Computed values

Formula	Symmetry	System	Method	Remark	Result	experimental value
TaV2Si6	C222	-	r²SCAN	-	min. optical phonon freq. at Γ (imag. as negative) 139.2 cm-1	-
Si₂Ge₃C	Imm2, no. 44	-	AM05	-	E_f 0.32 eV/atom	-
Pb₃HgSTe₃	R3m, no. 160	-	WC	doubtful: it includes the strain energy of another functional's geometry	E_f -0.31 eV/atom	-
LaPtAs	P6₃/mmc, no. 194	-	r2SCAN+SOC	-	E_f -1.45 eV/atom	-
Sb2Al2N3P	P3m1	-	PBEsol	without LO-TO splitting	highest phonon wavenumber at q = 0 (without LO–TO splitting) 769 cm-1	-
Y₂SnTe₄	C2/m, no. 12	-	HSE06	-	theoretical lowest direct band-gap energy E_dir 1.489 eV	-
Ni4PtAl5	P4/mmm	-	MACE-MPA-0 (machine-learned potential)	-	isotropic shear modulus μ (Hill approximation) 61.16 GPa; aggregate Young's modulus Y (VRH) 164.6 GPa; elastic stiffness constant C11 221.2 GPa; elastic stiffness constant C12 150.3 GPa; elastic stiffness constant C13 163.4 GPa; elastic stiffness constant C33 206.7 GPa	Ni4PtAl5 (alloy, Pm-3m): Young's modulus 184 GPa (scanning acoustic microscopy and depth-sensing indentation)
B2 MnPd	-	under +5.4% shear between [110] and [001]	r²SCAN	not the ground state	net magnetization 2.29 Bohr magnetons per atom	-
BaB2SiTe6	P1	on the lattice of BaB2SiSe6	HSE06	-	min. optical phonon freq. at Γ (imag. as negative) 62.50 cm-1	-
Sc2SeO	R-3m	-	LDA	-	theoretical E_gap 0.00 eV	-
TiSn₂Se₆	C2/m, no. 12	-	optB86b-vdW	-	mean atomic volume 24.8 Å3/atom	-
SrMgS₂O₈	R-3, no. 148	+3% biaxial (0001) strain at constant perpendicular cell length	MACE-MPA-0 (machine-learned potential)	-	min. optical phonon freq. at Γ (imag. as negative) -47.78 cm-1	-
TiV₂MoSe₆	R3, no. 146	-	TASK	-	net magnetization 0.80 Bohr magnetons per atom	-
Mg₄PdCu	I422, no. 97	-	BLYP	-	mean atomic volume 19.0 Å3/atom	-
NbPt₂Ni	I-4m2, no. 119	-	r²SCAN	-	phonon contribution to the basal-plane electrical resistivity at room temperature 17.61 uOhm cm; 300 K lattice-scattering resistivity along c 18.56 uOhm cm; electron-phonon coupling strength λ 0.324; mean free path of electrons at room temperature 8.422 nm	-
ZnGaAlS₃O	P1, no. 1	-	HISS	-	theoretical E_gap 3.98 eV	-